Compound  Space group  Case  Functional  Remark  ΔHf [eV atom⁻¹]  lab value
ScAlO₃  Imma  -  PBEsol  -  -3.30  -
Bi₄N₃F₃  C2/m  -  r2SCAN  doubtful: it includes the strain energy of another functional's geometry  -0.68  -
MgZnPt6O8  Pm-3  -  PBE  -  -0.62  -
ZrTiS₃Se  P3m1  -  LDA  doubtful: it includes the strain energy of another functional's geometry  -1.48  -
WMoSSe₃  P3m1  -  PBE+D3(BJ)  -  -0.71  -
LiCaPb2  F-43m  -  PBEsol  -  -0.28  -
SnGeSi₂O₈  Pmmm  -  SevenNet-0 (machine-learned potential)  -  -2.00  -
wurtzite GaSb  P6₃mc  -  PBE+D3(BJ)  doubtful: it includes the strain energy of another functional's geometry  -0.10  GaSb (F-43m): formation enthalpy -41.9 kJ/mol
TiNbCo₄  F-43m  -  PBE  -  -0.24  -
HfCrNO  R3m  -  LAK  doubtful: it includes the strain energy of another functional's geometry  -1.53  -
Pb3CdS4  Pmmm  -  SevenNet-0 (machine-learned potential)  -  -0.52  -
LaZn  Pm-3m  -  PBE  -  -0.31  formation enthalpy -59.99 kJ/mol (powder, 298 K, solution calorimetry in liquid tin)
LaAlO₃  Imma  -  PBE  doubtful: it includes the strain energy of another functional's geometry  -3.23  LaAlO3 (perovskite, R-3c): formation enthalpy -1801.6 kJ/mol (298 K)
Sc2VS4Cl2  I4/mmm  -  PBE  -  -1.34  -
GeSi₃C₃Sn  P3m1  -  r2SCAN  doubtful: it includes the strain energy of another functional's geometry  0.37  -
Li₂Ag₄O₃  P-3m1  -  PBE+D3(BJ)  -  -0.48  -
Ta₃WSe₈  Cmmm  -  WC  doubtful: it includes the strain energy of another functional's geometry  -0.47  -
Pb3VN3  Cmcm  -  PBEsol  -  0.18  -
In₃GaP₄  P-43m  -  PET-OMAD-S (machine-learned potential)  -  -0.24  -
Ta₄TiN₅  P-6m2  -  PBEsol  -  -1.42  -
TiW₃Al₂C₂  P-3m1  P-3m1 order with 17% unlike pairs  AM05  doubtful: it includes the strain energy of another functional's geometry  -0.27  -
NbCo₂Cu  P3m1  -  PW91  doubtful: it includes the strain energy of another functional's geometry  0.24  -
NiN₆H₁₂O₄  C2/m  -  rev-vdW-DF2  -  -0.42  -
BaAl2TiO6  P21/m  -  PBE  doubtful: it includes the strain energy of another functional's geometry  -2.71  -